crystal & symmetry & system & method & average volume per atom [A^3/atom] & experiment \\
\hline
NbWS$_4$ & P$\bar{6}$m2 & +1% (0001) biaxial strain & PBE+D3(BJ) & 18.3 & - \\
PdAs$_2$ & I4/mmm & +2.4% (001) biaxial strain & vdW-DF-cx & 18.0 & unstrained PdAs2 (Pa-3): volume = 17.81 Å³/atom (diffraction) \\
Fe5Pt3Ni2 & P4/mmm & - & GGA-PBEsol & 12.5 & - \\
HfTi2NiSi4 & Pm & at 20 GPa & PET-OMat-S (machine-learned potential) & 13.3 & - \\
AgNiPCl & R3m & - & GGA-PBEsol & 16.3 & - \\
TiWCP & R3m & - & r²SCAN & 12.7 & - \\
C14 HfAl$_2$ & P6$_3$/mmc & +1.6% (0001) biaxial strain & PET-MAD-S 1.6 (machine-learned potential) & 17.4 & - \\
WRe & Cmmm & at 16 GPa & PET-MAD-S 1.6 (machine-learned potential) & 14.5 & - \\
PbCdTe$_2$ & P3m1 & - & GGA-PBE & 42.0 & - \\
filled skutterudite PrOs$_4$P$_{12}$ & - & - & MACE-MPA-0 (machine-learned potential) & 15.7 & - \\
CaCdC$_2$O$_6$ & R$\bar{3}$ & - & r²SCAN & 11.9 & - \\
GaN & - & -1% (0001) biaxial strain & GGA-PBEsol & 11.2 & unstrained GaN (P63mc): volume = 11.52 Å³/atom (diffraction) \\
GeBiSbTe4 & C2/m, monoclinic & +1% equibiaxial strain in (001) & PET-OMat-S (machine-learned potential) & 31.5 & - \\
HfZrSe$_4$ & Pmmn & - & r²SCAN & 23.9 & - \\
B1 ZnO & - & - & PET-MAD-S 1.6+D3(BJ) (machine-learned potential) & 9.6 & ZnO (P63mc): volume = 11.90 Å³/atom (293 K, diffraction) \\
Co3Pd5Ni2 & P3m1 & +1.5% uniaxial strain along [11-20] & SevenNet-l3i5 (machine-learned potential) & 13.5 & - \\